Calculated properties

DFT (r2SCAN) run on LaYCu2 (Amm2) finished: volume = 23 Å³ per atom
r2SCAN+D3(BJ) run on Ca2Cu2SbAs (P-6m2) finished: volume = 21 Å³ per atom
SG4 run on MgHg5Se4Te2 (P3m1) finished: volume = 30 Å³ per atom
GAM run on BaRaSe2 (Pmmn), 2 + 2 superlattice finished: volume = 40 Å³ per atom
PET-OMAD-S (machine-learned potential) run on AlBP2 (P3m1), +1% uniaxial strain along [1-100] finished: volume = 16 Å³ per atom
Stillinger-Weber (force field) run on Cd3Hg3Se2TeS3 (Cm) finished: volume = 27 Å³ per atom
MACE-MPA-0 (machine-learned potential) run on ScAuGe (P63mc), +1% uniaxial strain along [11-20] finished: volume = 19 Å³ per atom [measured: unstrained ScAuGe (P63mc): volume 18.34 Å³/atom (diffraction)]
HSE12s run on Ti6ZnSn2 (P-62m) finished: volume = 18 Å³ per atom